Computed values

| formula | symmetry | case | experiment | theory | remark | result |
|---|---|---|---|---|---|---|
| GeNaSb | R3m | - | - | SevenNet-l3i5+D3(BJ) (machine-learned potential) | doubtful: it relaxed to a cell whose proportions differ from the given one's by over 8% | lowest q = 0 optical phonon frequency ν$_{opt}$ (minus sign if imaginary) 96.20 cm^-1 |
| Pd2AuAgSn | P3m1 | - | - | r²SCAN | - | ρ 11.18 g/cm3; average nearest-neighbour interatomic distance 2.694 Å; lattice parameter a 4.433 Å; cell length c 5.552 Å; average distance from the Ag site to its 8 nearest neighbors 2.869 Å |
| Mo$_{2}$NbSi$_{6}$ | C222 | biaxial ε$_{∥}$ = -2%, (001) plane | - | SevenNet-0 (machine-learned potential) | without LO-TO splitting | highest phonon wavenumber at q = 0 (without LO–TO splitting) 361 cm^-1 |
| AsMgNaO$_{4}$ | I$\bar{4}$ | under an applied pressure of 20 GPa | - | M08-HX | - | theoretical energy band gap 9.3 eV |
| Ba$_{2}$CuF$_{2}$O$_{2}$ | I4/mmm | under +1.8% shear between [110] and [001] | - | optB88-vdW | - | electronic density of states near the Fermi level (within about 0.2 eV) 0.107 states/eV per atom |
| AlBGa$_{2}$P$_{4}$ | P3m1 | biaxial ε$_{∥}$ = -1.5%, (10$\bar{1}$0) plane | - | DSH | - | theoretical direct gap E$_{g}$,dir 1.341 eV |
| Hf2MnAu | P4/mmm | - | - | HSE12s | - | lowest q = 0 optical phonon frequency ν$_{opt}$ (minus sign if imaginary) 99.73 cm^-1 |
| AlHg$_{3}$La | I4mm | biaxial ε$_{∥}$ = -0.5%, (001) plane | - | r²SCAN | - | electronic density of states near the Fermi level (within about 0.2 eV) 0.396 states/eV per atom; strain energy 0.350 meV atom⁻¹; average of the two in-plane principal stresses (tension taken as positive) -0.456 GPa |
| AlInP$_{2}$ | P3m1 | biaxial ε$_{∥}$ = +3%, (0001) plane | - | PBEsol+D3(BJ) | - | strain energy 19.87 meV atom⁻¹; average of the two in-plane principal stresses (tension taken as positive) 4.514 GPa |
| Pb$_{4}$S$_{5}$Zn | I4 | - | - | DD-PBE0 | - | theoretical energy band gap 1.6 eV |
| MgSc$_{2}$Se$_{2}$Te$_{2}$ | P1 | at the lattice parameters of MgGa$_{2}$Se$_{2}$Te$_{2}$ | - | r²SCAN | - | lowest q = 0 optical phonon frequency ν$_{opt}$ (minus sign if imaginary) 55.51 cm^-1; mean clamped-ion dielectric constant 6.359; n$_{avg}$ (long-wavelength limit, mean over directions) 2.522 |
| AuZrPO5 | C2/c | - | - | HSE06 | doubtful: it includes the strain energy of another functional's geometry | E$_{f}$ -2.3 eV/atom |
| Mn3Ge | P63/mmc | - | Mn3Ge (D0_22, I4/mmm): saturation moment per atom = 0.23 μB (298 K, composition Mn3.4Ge) | GGA-PBEsol | - | magnetic moment 1.1 μ_B/atom |
| SnS$_{2}$ (tin disulfide) | R$\bar{3}$m | biaxial ε$_{∥}$ = +1.6%, (0001) plane | unstrained SnS2 (P-3m1): highest zone-centre phonon = 339 cm⁻¹ (single crystal, room-temperature far-infrared reflectivity) | PET-MAD-S 1.6+D3(BJ) (machine-learned potential) | without LO-TO splitting | highest phonon wavenumber at q = 0 (without LO–TO splitting) 360 cm^-1 |
| Co2VSi2 | I4/mmm | - | - | r²SCAN | - | average volume per atom 12 Å^3/atom |
| HfPtS$_{6}$Zr | P3m1 | biaxial ε$_{∥}$ = +1.5%, (0001) plane | - | r2SCAN+D3(BJ) | - | lowest q = 0 optical phonon frequency ν$_{opt}$ (minus sign if imaginary) 22.94 cm^-1 |